{"compound": "lithium niobium selenide LiNbSe3", "space_group": "R3c, #161", "method": "r²SCAN", "remark": "without LO-TO splitting", "top optical phonon [cm⁻¹]": 310}
{"compound": "Ti5Pd intermetallic", "space_group": "Cmmm, #65", "method": "r²SCAN", "lattice constant a [Å]": 4.400, "lattice constant b [Å]": 13.81, "lattice constant c [Å]": 3.251, "density [g/cm³]": 5.812, "mean distance to the nearest neighbour [Å]": 2.731}
{"compound": "CdSiBi2", "space_group": "I-42d, #122", "method": "OFR2", "volume [Å³ per atom]": 33.0}
{"compound": "TaMn4Ru", "space_group": "F-43m", "system": "-2% biaxial strain in the (111) plane", "method": "r²SCAN", "lowest optical phonon at the zone centre (negative if imaginary) [cm⁻¹]": 114.8}
{"compound": "cesium silver rhodium fluoride CsAg2RhF6", "space_group": "R-3, #148", "system": "[11-20] axis strained uniaxially by -0.8%", "method": "PBEsol", "volume [Å³ per atom]": 17.4}
{"compound": "Zr2Sn2PtS10", "space_group": "P-3m1", "system": "at 1.5 GPa", "method": "r2SCAN+D3(BJ)", "remark": "without LO-TO splitting", "top optical phonon [cm⁻¹]": 374}
{"compound": "SrTiP2O8", "space_group": "P-3", "method": "r²SCAN", "computed band gap [eV]": 3.15, "measured": "SrTiP2O8 (phase not stated): optical gap 3.6 eV (UV absorption edge, UV-Vis absorption)"}
{"compound": "AlHf2C MAX phase", "method": "PBEsol", "elastic constant C33 [GPa]": 266.8, "elastic constant C44 [GPa]": 108.6, "Poisson's ratio (Hill average)": 0.192, "longitudinal speed of sound in a polycrystal [km/s]": 5.379, "transverse speed of sound in a polycrystal [km/s]": 3.320, "elastic Debye temperature [K]": 430.2}
{"compound": "vanadium platinum carbide V2PtC", "space_group": "R3m, #160", "method": "PET-OMat-S (machine-learned potential)", "volume [Å³ per atom]": 11.9}
{"compound": "nickel manganese chromium selenide NiMnCr4Se8", "space_group": "F-43m, #216", "method": "r²SCAN", "remark": "doubtful: the run may have ended in a false, metastable or unconverged electronic or spin state", "density of states within about 0.4 eV of the Fermi level [states/eV per atom]": 0.279, "spin polarisation near the Fermi level [%]": 96.53}
{"compound": "Pt2CoAl3 intermetallic", "space_group": "P4/mmm, #123", "system": "[110] axis strained uniaxially by +1.5%", "method": "vdW-DF3-opt1", "density of states within about 0.2 eV of the Fermi level [states/eV per atom]": 0.602}
{"compound": "D022 TaNi3", "space_group": "I4/mmm", "system": "-3.6% biaxial strain in the (001) plane", "method": "LDA", "remark": "without LO-TO splitting", "top optical phonon [cm⁻¹]": 300}
{"compound": "antifluorite dicalcium silicide", "method": "LDA", "energy of formation [eV per atom]": -0.50, "measured": "Ca2Si (Pnma): formation enthalpy -168 kJ/mol (powder, 298 K, Knudsen effusion mass spectrometry and microbalance)"}
{"compound": "Ta3ZrW2", "space_group": "P4/mmm", "system": "+3% uniaxial strain along [001], other dimensions held", "method": "PBEsol", "density of states within about 0.2 eV of the Fermi level [states/eV per atom]": 0.977, "energy relative to the unstrained cell [meV/atom]": 13.29, "uniaxial stress, positive in tension [GPa]": 7.792}
{"compound": "Ba4SSe3", "space_group": "R-3m", "method": "r2SCAN+D4", "static permittivity": 12.4}
{"compound": "silicon ditelluride", "space_group": "I-42d, #122", "method": "LDA", "remark": "doubtful: it relaxed to a cell whose proportions differ from the given one's by over 8%", "shear modulus (Hill average) [GPa]": 9.86, "Young's modulus (Hill average) [GPa]": 24.78, "elastic constant C11 [GPa]": 38.61, "elastic constant C12 [GPa]": -0.79, "elastic constant C13 [GPa]": 25.29}
{"compound": "C40 vanadium disilicide", "space_group": "P6222, #180", "method": "HSE06", "lowest optical phonon at the zone centre (negative if imaginary) [cm⁻¹]": 167.0}
{"compound": "Al4Sr6AsP7", "space_group": "P1, #1", "method": "PBEsol", "remark": "doubtful", "mean electronic relative permittivity": 8.707, "long-wavelength refractive index (mean over directions)": 2.951}
{"compound": "potassium indium oxide KInO2", "space_group": "P-3m1, #164", "method": "r²SCAN", "remark": "without LO-TO splitting", "top optical phonon [cm⁻¹]": 486}
{"compound": "Hg2Cd3", "space_group": "C2/m", "method": "PBEsol", "mean distance from the Cd site to its 12 nearest neighbours [Å]": 3.182}
{"compound": "MoSTe", "space_group": "Cm, #8", "system": "[010] axis strained uniaxially by -3%", "method": "rVV10", "volume [Å³ per atom]": 22.5}
{"compound": "Al3BP3As", "space_group": "Pmm2, #25", "system": "under biaxial strain of +0.5% in the (001) plane", "method": "r²SCAN", "remark": "without LO-TO splitting", "top optical phonon [cm⁻¹]": 632}
{"compound": "Sc3K3Se2STe3", "space_group": "Cm, #8", "system": "ε = +1.6% along [100], all other strain components zero", "method": "PBEsol", "energy relative to the unstrained cell [meV/atom]": 1.609, "uniaxial stress, positive in tension [GPa]": 1.151}
{"compound": "Al2B4AsP3Sb2", "space_group": "Cm", "method": "HSE06", "energy of formation [eV per atom]": -0.07}
{"compound": "CuNi2InSb", "space_group": "P3m1", "method": "HSE06", "computed band gap [eV]": 0.00}
{"compound": "InGa3Al2P2As4", "space_group": "P1", "method": "PBEsol", "energy of formation [eV per atom]": -0.35}
{"compound": "VPd2Au", "space_group": "P4/mmm", "system": "on the lattice of VPd2Cu", "method": "r²SCAN", "mean distance to the nearest neighbour [Å]": 2.602, "mean distance from the Au site to its 12 nearest neighbours [Å]": 2.751}
{"compound": "KBiSe2", "space_group": "R3m", "method": "r²SCAN", "hole mass (harmonic mean over directions) [m_e]": 1.260}
{"compound": "zirconium tin oxide ZrSn3O8", "space_group": "Immm, #71", "method": "HSE06", "computed band gap [eV]": 3.53}
{"compound": "D019 SnNi3", "system": "ε = +2.4% along [1-100], all other strain components zero", "method": "HSEsol+SOC", "density of states within about 0.2 eV of the Fermi level [states/eV per atom]": 0.324, "energy relative to the unstrained cell [meV/atom]": 6.768, "uniaxial stress, positive in tension [GPa]": 7.160}
{"compound": "scandium cobalt iridium boride ScCoIr2B2", "space_group": "Cccm, #66", "system": "under biaxial strain of -2% in the (010) plane", "method": "LDA", "density of states within about 0.4 eV of the Fermi level [states/eV per atom]": 0.481}
{"compound": "Ga2Sc2AlN5", "space_group": "R3m", "system": "at 12 GPa", "method": "PBEsol", "volume [Å³ per atom]": 9.4}